As measured, YGa2 (P6/mmm) has a volume of 21.05 Å³/atom (diffraction). When YGa2 in P6/mmm is calculated with revTPSS, the volume per atom is 20.3 Å³ per atom.

We ran MACE-MPA-0 (machine-learned potential) on Ca2SnPbO6 in P4/mmm and found that its volume per atom is 14.4 Å³ per atom.

When Mn2SbBi in P-6m2 is calculated with PBE, the volume per atom is 21.8 Å³ per atom.

When CdZnSSe in P3m1 (+1.2% uniaxial strain along [0001]) is calculated with PET-OMAD-S (machine-learned potential), the volume per atom is 23.6 Å³ per atom.

We ran PBE on GaInAsSb in R3m (at 1 GPa) and found that its volume per atom is 29.2 Å³ per atom.

When LaHfNO2 in I212121 is calculated with SevenNet-l3i5 (machine-learned potential), the volume per atom is 14.1 Å³ per atom.

When Sn4Ge2Se3Te3 in P2/m (at 4 GPa) is calculated with PET-OMat-S (machine-learned potential), the volume per atom is 26.5 Å³ per atom.

Measurements on IrAs2 (P21/c) find a volume of 17.34 Å³/atom (diffraction). We ran PBEsol on iridarsenite (IrAs2) and found that its volume per atom is 17.5 Å³ per atom.

We ran SevenNet-l3i5+D3(BJ) (machine-learned potential) on Ga4Te2SeS in P3m1 and found that its volume per atom is 27.0 Å³ per atom.

As measured, unstrained Mn3O4 (I41/amd) has a volume of 11.22 Å³/atom (diffraction). We ran SevenNet-0 (machine-learned potential) on Mn3O4 in I41/amd (+2% biaxial strain in the (100) plane) (remark: not the ground state) and found that its volume per atom is 12.2 Å³ per atom.

When K6TaNbSe16 in C2 is calculated with PBE, the volume per atom is 31.8 Å³ per atom.

When Ba2LaTaO6 in R-3 is calculated with PBE, the volume per atom is 16.6 Å³ per atom.

We ran PBE on Zr4Co2In5 in P2/m (+3% biaxial strain in the (001) plane) and found that its volume per atom is 21.5 Å³ per atom.

We ran r²SCAN on Pt2NiCu9 in P4/mmm and found that its volume per atom is 12.2 Å³ per atom.

We ran rev-vdW-DF2 on TaMoTe4 in P-6m2 (+1.2% biaxial strain in the (0001) plane) and found that its volume per atom is 26.5 Å³ per atom.

We ran r²SCAN+D3(BJ) on InSe in R3m and found that its volume per atom is 29.6 Å³ per atom.

We ran SevenNet-0 (machine-learned potential) on Ca2RuNbO6 in P4/mmm (at 1.5 GPa) and found that its volume per atom is 12.6 Å³ per atom.

When Mg5ZnS6 in Cmmm is calculated with PBE+D4, the volume per atom is 17.3 Å³ per atom.

When TiNbN2 in P4/mmm (+0.8% biaxial strain in the (110) plane) is calculated with CHGNet 0.3.0 (machine-learned potential), the volume per atom is 10.4 Å³ per atom.

When Pb2ScTaO6 in Pmm2 is calculated with SCAN (remark: doubtful: the cell isn't fully relaxed), the volume per atom is 13.7 Å³ per atom.

We ran PBEsol on Pb3Ta2O8 in C2 and found that its volume per atom is 15.0 Å³ per atom.

When Fe2CoMnNi4 in Pmmm is calculated with PBEsol, the volume per atom is 10.9 Å³ per atom.

We ran PBE on Ti4InAlC2 in P-6m2 and found that its volume per atom is 14.6 Å³ per atom.

When Na2OsBr6 in Fm-3m is calculated with LDA (remark: doubtful), the volume per atom is 26.1 Å³ per atom.

When La2Pt3Pd3 in P-4m2 (-1% biaxial strain in the (100) plane) is calculated with LDA, the volume per atom is 17.5 Å³ per atom.

When TiVSi4 in Amm2 (-2.4% biaxial strain in the (010) plane) is calculated with SevenNet-l3i5 (machine-learned potential), the volume per atom is 13.6 Å³ per atom.

Experimentally, KCd4P3 (R-3m) has a volume of 24.20 Å³/atom (200 K, diffraction). We ran PET-OMAD-S (machine-learned potential) on KCd4P3 in R-3m and found that its volume per atom is 23.8 Å³ per atom.

When Mn2TiO5 in Cmcm is calculated with PBE+U, the volume per atom is 11.9 Å³ per atom.

We ran LDA on GaBN2 in P-6m2 and found that its volume per atom is 11.3 Å³ per atom.

When GaN (P63mc) is measured, the volume is 11.52 Å³/atom (diffraction). When hexagonal GaN is calculated with GFN1-xTB (tight binding), the volume per atom is 13.0 Å³ per atom.

We ran MACE-MPA-0 (machine-learned potential) on GeSb2Te4 in I-4m2 and found that its volume per atom is 32.1 Å³ per atom.

We ran PBEsol on Rb3Sr in Pm-3m and found that its volume per atom is 75.3 Å³ per atom.